Simulation summary

Q: What does HSE06@PBE give for trigonal GaIn5Se5S (space group P3m1, no. 156)?
A: The calculated E_gap is 0.83 eV.

Q: What does PBE0@PBE give for cubic HfZrCaPbO6 (space group F-43m, no. 216)?
A: The calculated E_gap is 5.19 eV.

Q: What does HSE03 give for In2GaP2As (space group P3m1)?
A: The calculated E_gap is 1.01 eV.

Task: estimate the DFT-r2SCAN result for MgPb2TeO6 (space group Fm-3m) (+1.5% biaxial strain in the (001) plane).
Answer: calculated E_gap 3.23 eV

Task: estimate the DFT (LDA) result for 2H-SnS2 (space group P-3m1).
Answer: calculated E_gap 0.85 eV
As measured, it has a band gap of 2.1 eV (berndtite).

Q: What does B3LYP give for SiGe3 (space group P3m1)?
A: The calculated E_gap is 1.24 eV.

Task: estimate the DFT (LDA) result for CsTlCl3 (space group Fm-3m).
Answer: calculated E_gap 0.89 eV
Experiment gives CsTlCl3 (perovskite) an optical gap of 2.5 eV (approximate value).

Q: What does GW (G₀W₀@PBE) give for SiZrO4 (space group I-4m2) (-1.2% biaxial strain in the (001) plane)?
A: The calculated E_gap is 5.29 eV.
Measurements on unstrained SiZrO4 (phase not stated) find a band gap of 6.5 eV.

Task: estimate the RPBE result for NiCoS2 (space group P-3m1).
Answer: calculated E_gap 0.00 eV

Q: What does GW (G₀W₀@PBE) give for KF (space group Fm-3m)?
A: The calculated E_gap is 9.85 eV.
Experimentally, KF (Fm-3m) has a band gap of 10.7 eV (rocksalt).

Task: estimate the PBE0 result for Pb3SnTi2O9 (space group Cm) (+1% uniaxial strain along [010]) (remark: doubtful: the cell may not be fully relaxed).
Answer: calculated E_gap 4.28 eV

Task: estimate the HSE06@PBE result for zinc-blende AlAs (space group F-43m).
Answer: calculated E_gap 2.09 eV
Experimentally, AlAs (F-43m) has a band gap of 2.16 eV (cubic, indirect).

Q: What does DFT-PBE give for a sheet of NbSeSCl2?
A: The calculated E_gap is 1.46 eV.

Task: estimate the rev-vdW-DF2 result for monoclinic ZnMg5O6 (space group P2/m, no. 10) (under +2.25% shear between [001] and [100]).
Answer: calculated E_gap 3.43 eV

Q: What does DFT-PBE give for a sheet of MoSSe?
A: The calculated E_gap is 1.57 eV.

Q: What does DFT-HSE06 give for rhombohedral K4PI (space group R-3m, no. 166)?
A: The calculated E_gap is 0.53 eV.

Q: What does DFT-r2SCAN give for LaZnSbO (space group P4/nmm)?
A: The calculated E_gap is 0.24 eV.

Q: What does r2SCAN+rVV10 give for trigonal elemental selenium (space group P3_221, no. 154) (uniaxial strain ∥ [0001]: -2%) (remark: doubtful: it relaxed to a cell whose proportions differ from the given one's by over 8%)?
A: The calculated E_gap is 1.26 eV.
In experiments on unstrained Se (P3121), the band gap is 1.79 eV.

Q: What does DFT-PBEsol give for tetragonal ScSbGe2Te2 (space group P4mm, no. 99) ((001) biaxial strain, ε = +1%)?
A: The calculated E_gap is 0.00 eV.

Q: What does revPBE give for orthorhombic CoPd5Si2Ge (space group Amm2, no. 38)?
A: The calculated E_gap is 0.00 eV.

Q: What does DFT-PBEsol give for orthorhombic Bi2In3Ag3 (space group Pmm2, no. 25) (4 GPa)?
A: The calculated E_gap is 0.00 eV.

Q: What does DFT (LDA) give for monoclinic LN (space group C2/m, no. 12) (uniaxial strain ∥ [010]: +0.5%)?
A: The calculated E_gap is 3.54 eV.
When unstrained LiNbO3 (R3c) is measured, the band gap is 3.97 eV (optical absorption edge).

Task: estimate the DFT-PBE result for tetragonal HfAl2SnO6 (space group P4/mmm, no. 123) (6 GPa).
Answer: calculated E_gap 1.62 eV

Task: estimate the DFT-PBEsol result for trigonal AuInSb2 (space group P3m1, no. 156) (using the InGaSb2 cell parameters).
Answer: calculated E_gap 0.00 eV